DFT results

We ran LDA on C1 N1 (space group Pnnm) and found that its computed max. energy gap near E_F is 3.794 eV and its computed HOMO-LUMO gap is 3.794 eV.
We ran LAK on Nb1 Pd3 (space group P63/mmc) and found that its volume is 16.3 Å3/atom. Experiment gives Nb1 Pd3 (I4/mmm) a volume of 15.01 Å³/atom (diffraction).